{"compound": "NbFe3Te4", "space_group": "P-43m", "method": "r²SCAN", "volume [Å³/atom]": 27.0}
{"compound": "ZrTeFI", "space_group": "R3m", "system": "ordering with R3m symmetry, 55% of pairs unlike", "method": "rVV10", "volume [Å³/atom]": 25.7}
{"compound": "TaCu5", "space_group": "P-62m", "system": "+2% uniaxial deformation along [0001]", "method": "ADP (force field)", "remark": "doubtful: it relaxed to a cell whose proportions differ from the given one's by over 8%", "volume [Å³/atom]": 14.0}
{"compound": "Ba6Se4S", "space_group": "C2/m", "method": "GGA-PBEsol", "volume [Å³/atom]": 37.6}
{"compound": "PbSrPBr", "space_group": "R3m", "method": "PET-OMat-S (machine-learned potential)", "volume [Å³/atom]": 32.6}
{"compound": "ordered Ga0.25Al0.75P", "space_group": "Pmm2", "system": "-0.75% (100) biaxial strain", "method": "SevenNet-0+D3(BJ) (machine-learned potential)", "volume [Å³/atom]": 20.1}
{"compound": "C4Cl4S3", "space_group": "P-1", "system": "under an applied pressure of 1 GPa", "method": "PET-OMAD-S+D3(BJ) (machine-learned potential)", "volume [Å³/atom]": 17.8, "experiment": "C4Cl4S3 (P-1) at ambient pressure: volume 21.18 Å³/atom (180 K, diffraction)"}
{"compound": "WAg5Zn4", "space_group": "P4/mmm", "method": "GGA-PBEsol", "volume [Å³/atom]": 15.3}
{"compound": "Pu2C3-type Y2C3", "method": "GGA-PBEsol", "volume [Å³/atom]": 13.4}
{"compound": "Sc5Rh4Cu", "space_group": "P4/mmm", "method": "SevenNet-0 (machine-learned potential)", "volume [Å³/atom]": 17.1}
{"compound": "Nb3Si5C8", "space_group": "P3m1", "system": "-1.2% uniaxial deformation along [1-100]", "method": "r²SCAN", "volume [Å³/atom]": 11.8}
{"compound": "C4H6Cl10Ge4", "space_group": "P-1", "system": "+0.5% uniaxial deformation along [010]", "method": "HSE06+D3", "volume [Å³/atom]": 20.7}